{"formula": "GaS", "sg": "Pnnm", "case": "-1% uniaxial strain along [100]", "experiment": "unstrained GaS (P63/mmc): static permittivity 8.63 (average over crystal directions)", "xc": "PBEsol", "static relative permittivity": 11.4}
{"formula": "HfZr₂PbO₈", "sg": "#121", "case": "under 10 GPa pressure", "xc": "r2SCAN", "static relative permittivity": 43.8}
{"formula": "wurtzite gallium phosphide", "sg": "#186", "case": "(112̄0) in-plane biaxial strain of +1.5%", "experiment": "unstrained GaP (F-43m): static permittivity 10.7 (table mostly at 300 K)", "xc": "r2SCAN", "static relative permittivity": 11.4}
{"formula": "CsICl6", "sg": "R-3m", "xc": "r2SCAN", "static relative permittivity": 8.2}
{"formula": "Sr₄PoS₃", "sg": "#221", "xc": "r2SCAN", "static relative permittivity": 14.7}
{"formula": "Cu₂InBSe₄", "sg": "#82", "xc": "PBEsol", "remark": "doubtful", "static relative permittivity": 13.8}
{"formula": "Pb₂O₃ (lead sesquioxide)", "sg": "#14", "case": "uniaxial strain ∥ [100]: +1%", "experiment": "unstrained Pb2O3 (P21/c): static permittivity 15 (powder, 300 K, dielectric measurement)", "xc": "r2SCAN", "static relative permittivity": 26.5}
{"formula": "Mg₂PAs₃", "sg": "#36", "xc": "PBEsol", "remark": "doubtful", "static relative permittivity": 15.1}
{"formula": "BaSrPH", "sg": "#186", "xc": "r2SCAN", "static relative permittivity": 13.0}
{"formula": "BaHSI", "sg": "#186", "xc": "r2SCAN+D3(BJ)-ATM", "static relative permittivity": 6.4}
{"formula": "BiGaSeO₆", "sg": "#149", "case": "in the BiGaTeO₆ lattice", "xc": "r2SCAN", "static relative permittivity": 94.5}
{"formula": "HfSiO₄ (hafnium silicate)", "sg": "#125", "experiment": "HfSiO4 (amorphous): static permittivity 15", "xc": "r2SCAN", "static relative permittivity": 15.2}
{"formula": "Y₂InCu₃O₆", "sg": "#12", "xc": "r2SCAN", "static relative permittivity": 10.0}
{"formula": "ScInS₃", "sg": "#11", "case": "in the ScInSe₃ lattice", "xc": "r2SCAN", "static relative permittivity": 10.6}
{"formula": "Sc2S3", "sg": "R-3c", "case": "+0.8% biaxial strain in the (11-20) plane", "xc": "PBEsol", "static relative permittivity": 23.5}
{"formula": "KAsTe₂", "sg": "#160", "xc": "PBEsol", "remark": "doubtful", "static relative permittivity": 42.8}
{"formula": "BSbO4", "sg": "F-43m", "xc": "r2SCAN", "static relative permittivity": 5.7}
{"formula": "SrTiO₃ (strontium titanate)", "sg": "#148", "case": "+3% biaxial strain in (101̄0), no Poisson relaxation", "experiment": "unstrained SrTiO3 (Pm-3m): static permittivity 320 (bulk, paraelectric)", "xc": "PBEsol", "static relative permittivity": 21.0}
{"formula": "Ga2In2AlN5", "sg": "R-3m", "xc": "PBEsol", "static relative permittivity": 47.4}
{"formula": "Cd₄SiGeO₈", "sg": "#216", "case": "in the Zn₄SiGeO₈ lattice", "xc": "PBEsol", "static relative permittivity": 8.6}
{"formula": "KAlO₂ (potassium aluminate)", "sg": "#194", "xc": "LDA", "static relative permittivity": 9.1}
{"formula": "Sr2TaNO3", "sg": "Cmcm", "xc": "r2SCAN", "remark": "doubtful: two programs disagree under PBEsol", "static relative permittivity": 88.7}
{"formula": "CsBiS₂", "sg": "#160", "xc": "PBEsol", "static relative permittivity": 35.1}
{"formula": "BaAgIBr₂", "sg": "#12", "xc": "r2SCAN+D4", "static relative permittivity": 7.9}